First-principles data

compound, symmetry, functional, volume [Å³ per atom], observed
CuKNdO6W, No. 11, HSE06 hybrid DFT, 13.4, -
CsMoNaO4, No. 216, r2SCAN+rVV10, 26.1, -
B4Nb3Re2Ti, No. 63, r2SCAN meta-GGA, 11.8, -
AsFGeS3, No. 12, HSE06+D3, 22.1, -
Mg2ZrN2, P-3m1, r2SCAN+rVV10, 13.6, -
TlHo3(AsO4)4, P-4m2, r2SCAN+rVV10, 12.8, -
Ta3Cr3N, Fd-3m, r2SCAN meta-GGA, 13.2, -
IrMgSr, No. 129, r2SCAN+rVV10, 23.0, -
Cs4Hf5O12, No. 164, r2SCAN+rVV10, 16.7, -
Cu3Sn, No. 221, r2SCAN meta-GGA, 14.0, "Cu3Sn (Cmcm): volume 14.29 Å³/atom (293 K, diffraction)"
Ag15InAl16Se24S8, P1, r2SCANh, 23.8, -
Y3ThN3F2, R3m, r2SCAN meta-GGA, 14.9, -
CuIr2Rh2, No. 166, r2SCAN meta-GGA, 13.6, -
SrCa3Ni13, R3m, r2SCAN meta-GGA, 14.8, -
Ir2SnTe, No. 187, r2SCAN meta-GGA, 19.7, -
O6SnSr4, No. 167, r2SCAN+rVV10, 15.3, -